| Formula | Space group | System | Method | Remark | Result | experiment |
|---|---|---|---|---|---|---|
| ZnInGaTe4 | C2 | +3% biaxial strain in the (001) plane, other dimensions held | LAK | doubtful | mean electron mass 0.14 m_e | - |
| MgPbSSe | R3m | (11-20) biaxial strain, ε = -1.6% | HSE06@PBE | - | computed band gap 1.2 eV | - |
| wurtzite gallium nitride | P6_3mc | (0001) biaxial strain, ε = -0.75% | PET-OMat-S (machine-learned potential) | - | volume 12 Å³/atom | unstrained GaN (P63mc): volume = 11.52 Å³/atom (diffraction) |
| InGa7P5As3 | Cm | +2% uniaxial deformation along [010] | DFT (PBE) | - | mean electron mass 0.05 m_e | - |
| Ba3SnTi2O9 | Cmmm | - | PBE0 | - | computed smallest direct gap 4.595 eV | - |
| lonsdaleite (C) | P63/mmc | - | rev-vdW-DF2 | - | volume 6 Å³/atom | volume = 5.56 Å³/atom (diffraction) |
| Si3GeO8 | Pmmm | +1.5% uniaxial deformation along [100] | rigid-ion Morse (force field) | - | energy relative to the unstrained cell 2.350 meV/atom; uniaxial stress, positive in tension 5.727 GPa | - |
| Ba2HfNbO6 | P4/mmm | - | DFT (PBEsol) | - | elastic constant C33 340.7 GPa; elastic constant C44 82.71 GPa | - |